DFT results

r²SCAN gives the (20-1) surface of Hg8Cd7RhO16 [C2/m] a surface energy per unit area of 0.49 J/m2.

r²SCAN predicts that O1 Si2 Ti6 [P$\bar{6}$2m] has a heat of formation of -0.90 eV atom⁻¹.

r²SCAN gives Ag5 Mg6 Pt1(001) [Cmmm] a surface energy per unit area of 1.06 J/m2.

GGA-PBEsol gives NiAs-type titanium monoantimonide(10$\bar{1}$0) a surface energy per unit area of 1.23 J/m2.

r²SCAN gives Cu2 Hf3 Se8 Tl2 [C2/m] a ρ$_{calc}$ of 7.60 g/cm³, a ΔE vs. competing phases of -1 meV/atom and an energy of cohesion of 4.56 eV atom⁻¹.

r2SCAN+rVV10, against HSE06's band edges predicts that a substitutional sodium impurity at the magnesium site in chalcopyrite MgGeSb$_2$ has a donor level below the CBM of 0.96 eV, an acceptor CTL w.r.t. VBM of 0.04 eV and a distance of the deepest charge transition level from the closer band edge of 0.04 eV.

r²SCAN predicts that Cu1 O2 Pd1 [Pmmm] has a heat of formation of -0.66 eV atom⁻¹.

r²SCAN predicts that Fe1 Ni2 [Immm] has a ρ$_{calc}$ of 8.76 g/cm³, a ΔE vs. competing phases of 37 meV/atom, an energy of cohesion of 4.74 eV atom⁻¹ and a total density of states (TDOS) at E$_F$ of 0.63 per eV per atom. When Fe1 Ni2 (awaruite, Pm-3m) is measured, the density is 8.1 g/cm³ (natural mineral, specific gravity, minor Co, S and SiO2).

r²SCAN predicts that Hf4 N5 Sc1 [Immm] has a heat of formation of -1.98 eV atom⁻¹.

r²SCAN predicts that the (10-14) surface of LiNbN2 [R-3m] has a surface energy per unit area of 0.89 J/m2.

band alignment in G0W0 (on r2SCAN's bands) predicts that Cl5 Dy1 K2(011) [Pnma] (remark: about 0.7 eV more on a face of like energy; 4f levels left out) has an IP (G0W0, most stable surface) of 8.80 eV and a G0W0 electron affinity of the most stable surface of 0.50 eV.

HSE gives Ag2 Ba1 S4 Sn1 [I222] a computed band gap of 1.32 eV. In the lab, it shows a band gap of 1.77 eV (powder, UV-Vis-NIR diffuse reflectance).

r²SCAN gives As2 Se2 Te1 [C2/m] a heat of formation of -0.09 eV atom⁻¹.

r2SCAN+rVV10 gives W2B [I4/mcm] a bulk modulus K of 354 GPa.

r²SCAN gives Cu2 Ni1 O4 Sn1 [C2/m] a heat of formation of -1.17 eV atom⁻¹.

r²SCAN gives As4 Cd1 Ga4 S1 [R3m] a mean atomic volume of 23.2 Å3/atom.

r2SCAN+rVV10 predicts that Ba3 P4 Sn2 [P2$_1$/c] has a mean atomic volume of 30.8 Å3/atom. Measurements on it find a volume of 30.63 Å³/atom (diffraction).

r2SCAN+rVV10 predicts that Al1 Ba3 O5 [I4/mcm] has a ρ$_{calc}$ of 5.75 g/cm³, a ΔE vs. competing phases of 48 meV/atom, an energy of cohesion of 5.65 eV atom⁻¹ and a total density of states (TDOS) at E$_F$ of 0.49 per eV per atom.

r2SCAN+rVV10 gives orthorhombic distrontium silicide a net spin moment of 0.00 μB per atom.

r²SCAN predicts that B2 Ni3 Zn1(001) [C2/m] (remark: on (001), next to Zn) has a final-state energy for CO$_2$ dissociation onto adjacent sites (r2SCAN) of 0.13 eV.

DD-r2SCANH with spin-orbit coupling predicts that Cd1 Mg1 Te2 [P$\bar{4}$m2] has a computed band gap of 2.60 eV.

r2SCAN0 gives Mn1 O16 Sr1 Zr7 [P1] a heat of formation of -3.62 eV atom⁻¹.

r²SCAN gives Ni5 Si2(130) [Cccm] (non-spin-polarized) a work function Φ of 5.00 eV.

GGA-PBEsol gives Ge2 Si1 Sn1(102) [I$\bar{4}$2d] a surface energy per unit area of 0.99 J/m2.